DFT results

[PBEsol] intermetallic PdPt2CoNi [No. 99]: mean atomic volume = 13.2 Å³ per atom
[PBEsol] intermetallic TiNb [No. 129]: mean atomic volume = 17.0 Å³ per atom
[MACE-MPA-0 (machine-learned potential)] Ni2In2Bi [P3m1]: mean atomic volume = 20.1 Å³ per atom
[HSE06] beta-manganese(II) selenide: mean atomic volume = 26.5 Å³ per atom [lab value: volume = 24.64 Å³/atom (diffraction)]
[HISS] L12 CrCo3 (remark: doubtful: the cell isn't fully relaxed): mean atomic volume = 12.8 Å³ per atom
[EAM (force field)] intermetallic Fe3PdPt3Ni2 [No. 8]: mean atomic volume = 12.6 Å³ per atom
[MS1] ordered MgSe0.5S0.5 [No. 115]: mean atomic volume = 24.6 Å³ per atom
[SevenNet-l3i5 (machine-learned potential)] YGaCu2O4 (yttrium gallium copper oxide) [No. 44]: mean atomic volume = 13.5 Å³ per atom
[HISS] intermetallic Mg2ZrPb [No. 123]: mean atomic volume = 21.8 Å³ per atom
[PET-OMat-S (machine-learned potential)] CsRbSe6 [P1]: mean atomic volume = 37.3 Å³ per atom
[r2SCAN] MgAg2SiSSe3 [No. 8]: mean atomic volume = 24.2 Å³ per atom
[r2SCAN] Y2PtTe [R-3m]: mean atomic volume = 27.1 Å³ per atom
[PBEsol] SnSeTe [Pnma]: mean atomic volume = 31.3 Å³ per atom
[PBEsol] ZrTa2MoGe2 (zirconium tantalum molybdenum germanide) [No. 42]: mean atomic volume = 16.8 Å³ per atom
[r2SCAN] InAlSe2 [I4/mcm]: mean atomic volume = 25.7 Å³ per atom
[r2SCAN] Ba2CPNBr2 [Cm]: mean atomic volume = 30.7 Å³ per atom
[MACE-MPA-0 (machine-learned potential)] Al2SiO5 [No. 63]: mean atomic volume = 9.5 Å³ per atom [lab value: Al2SiO5 (P-1): volume = 9.19 Å³/atom (diffraction)]
[optPBE-vdW] intermetallic LaAgGa2In [No. 22]: mean atomic volume = 22.6 Å³ per atom
[r2SCAN] Ag5F4Br [I4/m]: mean atomic volume = 16.4 Å³ per atom
[PBEsol] Al3P2Sb [Imm2]: mean atomic volume = 23.0 Å³ per atom
[HSE06] intermetallic SrCaPtLi [No. 8]: mean atomic volume = 30.7 Å³ per atom
[PBEsol] intermetallic CoCu2Al4 [No. 166]: mean atomic volume = 13.3 Å³ per atom
[PBEsol] intermetallic Mo3Pb [No. 223]: mean atomic volume = 16.7 Å³ per atom
[LDA] Li2BaAs2 [I4/mmm]: mean atomic volume = 20.6 Å³ per atom
[PBEsol] NaCuZnSnS4 [No. 82]: mean atomic volume = 21.7 Å³ per atom
[r2SCAN] Ta2Nb2Cr6CoNi [No. 10] (remark: doubtful: the cells may be in different spin or electronic states, so their differences needn't come from the stated change): mean atomic volume = 13.4 Å³ per atom
[r2SCAN] MgSn2O3 (magnesium tin oxide) [No. 12]: mean atomic volume = 17.1 Å³ per atom
[r2SCAN] In3GaNAs3 [No. 1]: mean atomic volume = 23.4 Å³ per atom
[PBEsol] Ce2U2B3C5 [No. 25]: mean atomic volume = 11.9 Å³ per atom
[PBEsol] ordered Nb3Se0.5S0.5 [No. 200]: mean atomic volume = 16.0 Å³ per atom
[EAM (force field)] intermetallic Ni6Co4CuAl [No. 44]: mean atomic volume = 11.4 Å³ per atom
[r2SCAN] intermetallic Ba3LaSr4Zn2 [No. 38]: mean atomic volume = 46.2 Å³ per atom